{"compound": "tetragonal Ti2PdSi2", "space_group": "P4/mbm", "method": "MACE-MPA-0 (machine-learned potential)", "remark": "without LO-TO splitting", "highest zone-center phonon frequency [cm⁻¹]": 369}
{"compound": "FeNi6", "space_group": "R-3", "method": "PBEsol", "remark": "without LO-TO splitting", "highest zone-center phonon frequency [cm⁻¹]": 286}
{"compound": "rhombohedral V3Ru3Ga2", "space_group": "R3m", "method": "PET-OMAD-S (machine-learned potential)", "remark": "without LO-TO splitting", "highest zone-center phonon frequency [cm⁻¹]": 277}
{"compound": "MgCu2SnSe4", "space_group": "Pmn21", "method": "PBEsol", "remark": "without LO-TO splitting", "highest zone-center phonon frequency [cm⁻¹]": 286}
{"compound": "K2AgNiBr6", "space_group": "R-3", "method": "PBEsol", "remark": "without LO-TO splitting", "highest zone-center phonon frequency [cm⁻¹]": 220}
{"compound": "tetragonal Nb5Pd4Au", "space_group": "P4/mmm", "method": "PET-OMAD-S (machine-learned potential)", "remark": "without LO-TO splitting", "highest zone-center phonon frequency [cm⁻¹]": 210}
{"compound": "trigonal CsRbZn2P2", "space_group": "P-3m1", "method": "PET-OMAD-S (machine-learned potential)", "remark": "without LO-TO splitting", "highest zone-center phonon frequency [cm⁻¹]": 315}
{"compound": "rhombohedral W4Mo3", "space_group": "R3m", "method": "PBEsol", "remark": "without LO-TO splitting", "highest zone-center phonon frequency [cm⁻¹]": 236}
{"compound": "monoclinic Rb5Cl4I", "space_group": "C2/m", "method": "PET-OMat-S (machine-learned potential)", "remark": "without LO-TO splitting", "highest zone-center phonon frequency [cm⁻¹]": 127}
{"compound": "trigonal AcScTeO6", "space_group": "P312", "method": "MACE-MPA-0 (machine-learned potential)", "remark": "without LO-TO splitting", "highest zone-center phonon frequency [cm⁻¹]": 664}
{"compound": "Ca2CoTeO6", "space_group": "P21/c", "method": "SevenNet-0 (machine-learned potential)", "remark": "without LO-TO splitting", "highest zone-center phonon frequency [cm⁻¹]": 649, "observed": "highest zone-centre phonon 725 cm⁻¹ (powder, 295 K, unpolarised Raman scattering)"}
{"compound": "hexagonal Y2CS", "space_group": "P63/mmc", "method": "PBEsol", "remark": "without LO-TO splitting", "highest zone-center phonon frequency [cm⁻¹]": 536}
{"compound": "trigonal Pd2Au3CuSn6", "space_group": "P-3m1", "method": "PBEsol", "remark": "without LO-TO splitting", "highest zone-center phonon frequency [cm⁻¹]": 197}
{"compound": "orthorhombic Bi3InTe6", "space_group": "Cmc21", "method": "PET-OMat-S (machine-learned potential)", "remark": "without LO-TO splitting", "highest zone-center phonon frequency [cm⁻¹]": 170}
{"compound": "tetragonal Ca2Ag", "space_group": "I4/mcm", "method": "PBEsol", "remark": "without LO-TO splitting", "highest zone-center phonon frequency [cm⁻¹]": 179}
{"compound": "tetragonal Pt4Pd4Zn", "space_group": "I4/mmm", "method": "PBEsol", "remark": "without LO-TO splitting", "highest zone-center phonon frequency [cm⁻¹]": 197}
{"compound": "PdZn5", "space_group": "Amm2", "method": "PBEsol", "remark": "without LO-TO splitting", "highest zone-center phonon frequency [cm⁻¹]": 229}
{"compound": "monoclinic Ni3GeSi2", "space_group": "P21/m", "method": "PBEsol", "remark": "without LO-TO splitting", "highest zone-center phonon frequency [cm⁻¹]": 392}
{"compound": "tetragonal Hf5TiRh4", "space_group": "P4/mmm", "method": "PBEsol", "remark": "without LO-TO splitting", "highest zone-center phonon frequency [cm⁻¹]": 240}
{"compound": "tetragonal BaMgBiH", "space_group": "P4/nmm", "method": "PBEsol", "remark": "without LO-TO splitting", "highest zone-center phonon frequency [cm⁻¹]": 739}
{"compound": "tetragonal BaAu2GaGe", "space_group": "P4/nmm", "method": "PET-OMat-S (machine-learned potential)", "remark": "without LO-TO splitting", "highest zone-center phonon frequency [cm⁻¹]": 152}
{"compound": "MgLa3Al2", "space_group": "P4/mmm", "method": "PET-MAD-S 1.6 (machine-learned potential)", "remark": "without LO-TO splitting", "highest zone-center phonon frequency [cm⁻¹]": 186}
{"compound": "rhombohedral CdAl4As4Se", "space_group": "R3m", "method": "PBEsol", "remark": "without LO-TO splitting", "highest zone-center phonon frequency [cm⁻¹]": 382}
{"compound": "orthorhombic Cu2GeS3", "space_group": "Cmc21", "method": "PBEsol", "remark": "without LO-TO splitting", "highest zone-center phonon frequency [cm⁻¹]": 396}
{"compound": "hexagonal Tl3OAt", "space_group": "P63/mmc", "method": "PBEsol", "remark": "without LO-TO splitting", "highest zone-center phonon frequency [cm⁻¹]": 314}
{"compound": "cubic NbCoCuIn", "space_group": "F-43m", "method": "PBEsol", "remark": "without LO-TO splitting", "highest zone-center phonon frequency [cm⁻¹]": 202}
{"compound": "tetragonal MnPd4", "space_group": "I4/m", "method": "PET-OMat-S (machine-learned potential)", "remark": "not the ground state; without LO-TO splitting", "highest zone-center phonon frequency [cm⁻¹]": 193}
{"compound": "hexagonal TiCoAl", "space_group": "P63/mmc", "method": "EAM (force field)", "remark": "doubtful: it relaxed to a cell whose proportions differ from the given one's by over 8%; without LO-TO splitting", "highest zone-center phonon frequency [cm⁻¹]": 319}
{"compound": "rhombohedral Y4PdZn2Al", "space_group": "R-3m", "method": "PET-OMat-S (machine-learned potential)", "remark": "without LO-TO splitting", "highest zone-center phonon frequency [cm⁻¹]": 240}
{"compound": "tetragonal CoPd4Al5", "space_group": "P4/mmm", "method": "MACE-MPA-0 (machine-learned potential)", "remark": "without LO-TO splitting", "highest zone-center phonon frequency [cm⁻¹]": 333}
{"compound": "tetragonal SrPd4Si2", "space_group": "P42/mnm", "method": "PET-OMAD-S (machine-learned potential)", "remark": "without LO-TO splitting", "highest zone-center phonon frequency [cm⁻¹]": 316}
{"compound": "trigonal FeIr2", "space_group": "P-3m1", "method": "PBEsol", "remark": "without LO-TO splitting", "highest zone-center phonon frequency [cm⁻¹]": 297}